Within PET-OMAD-S (machine-learned potential), double perovskite Ba2ScSbO6 ((001) plane strained biaxially by +1.5%) is found to have an E_strain of 5.372 meV per atom and a direction-averaged in-plane stress σip (positive for tension) of 4.049 GPa.
CaGaAlTe4 (P4/nbm) was studied in PBEsol, where its compression modulus equals 31 GPa.
cesium aluminum telluride (CsAlTe2) (C2/c, monoclinic) was studied in r2SCAN, where its conduction-band effective mass equals 0.70 m0.
Within PET-OMAD-S (machine-learned potential), tin platinum oxide (SnPt3O8) (C2/m, monoclinic) is found to have a volume per atom of 11 Å³/atom.
Within r2SCAN+D4, InAl2P2As (I-4m2, tetragonal) ((110) plane strained biaxially by -4.5%) is found to have a volume per atom of 22 Å³/atom.
YLuTa2O8 (C2) was studied in r2SCAN, where its calculated energy band gap equals 4.6 eV.
Sc5AlN6 (Pmmm) was studied in HSE06, where its calculated Eg (direct) equals 1.193 eV.
Within MACE-MPA-0 (machine-learned potential), the Ta-Rh-Co compound TaRhCo (P6_3/mmc, hexagonal) is found to have a second-order elastic constant C44 of 89.66 GPa, a Poisson's ratio (Voigt–Reuss–Hill average) of 0.325, a polycrystalline longitudinal sound velocity of 5.613 km/s, a transverse wave speed cT in a polycrystalline solid of 2.860 km/s and a θD from the mean sound velocity of 396.3 K.
Within PBEsol, lanthanum silver molybdenum oxide (LaAgMo2O8) (I-4, tetragonal) (remark: without LO-TO splitting) is found to have a maximum zone-center phonon frequency (no LO-TO splitting) of 874 cm-1.
Within GW (G₀W₀@HSE06), SbBr3 (P-1) (at 1 GPa) is found to have a calculated Eg (direct) of 3.255 eV.
the Zr-Fe-Al-Ga compound Zr4Fe4AlGa (C2/m, monoclinic) was studied in PBEsol, where its volume per atom equals 16 Å³/atom.
Pb3CdS2Se2 (R3m, rhombohedral) (ε_[11-20] = -1.5%, uniaxial) was studied in PET-OMAD-S (machine-learned potential), where its E_strain equals 0.771 meV per atom and its applied uniaxial stress (σ > 0 for tension) equals -0.691 GPa.
the Hf-Ir-Cu compound HfIrCu (Cmcm, orthorhombic) ((010) plane strained biaxially by +0.8%) was studied in PET-OMat-S (machine-learned potential), where its volume per atom equals 16 Å³/atom.
CoNi4 (Immm) was studied in r2SCAN (remark: without LO-TO splitting), where its maximum zone-center phonon frequency (no LO-TO splitting) equals 276 cm-1.
Within r2SCAN, yttrium rhodium copper silicide (YRhCuSi2) (I-4m2, tetragonal) is found to have a resistivity ρ at 300 K of 23 μΩ·cm.
Within PET-OMat-S+D3(BJ) (machine-learned potential), delafossite CuGaO2 (R-3m) (-0.5% biaxial strain in the (10-10) plane) is found to have a min. optical phonon freq. at Γ (imag. as negative) of 123.0 cm-1.
Experiment gives Cu2CdGeS4 (Pmn21) a volume of 19.85 Å³/atom (diffraction). kesterite Cu2CdGeS4 was studied in rev-vdW-DF2, where its volume per atom equals 20 Å³/atom.
Within LDA, KHBr2 (R-3m) is found to have a conduction-band effective mass of 0.42 m0.
Hf2ZrS4Se2 (P3m1) was studied in vdW-DF-C09 (remark: doubtful: it includes the strain energy of another functional's geometry), where its ΔHf equals -1.7 eV per atom.
potassium thallium oxide (KTlO2) (R3m, rhombohedral) was studied in LDA, where its calculated Eg (direct) equals 0.941 eV.
Within PBEsol, L12 VRh3 (ε_[001] = +1.2%, uniaxial) is found to have a min. optical phonon freq. at Γ (imag. as negative) of 121.7 cm-1.
Pt3Se4Te2 (P3m1, trigonal) (ε_[11-20] = -0.8%, uniaxial) was studied in r2SCAN+rVV10, where its mean density of states in a window of roughly ±0.2 eV centred on EF equals 0.282 states/eV per atom.
Within r2SCAN, Sr4Br3Cl5 (Pm, monoclinic) (shear strain of +3.6% between the [100] and [010] directions) is found to have a static dielectric constant of 6.
Within TASK, the Ni-Ag-Cu compound NiAgCu3 (R3m, rhombohedral) is found to have a mean density of states in a window of roughly ±0.2 eV centred on EF of 0.440 states/eV per atom, a spin polarisation in the vicinity of the Fermi level of -37.10 % and a maximum site-projected spin moment of 0.562 Bohr magnetons.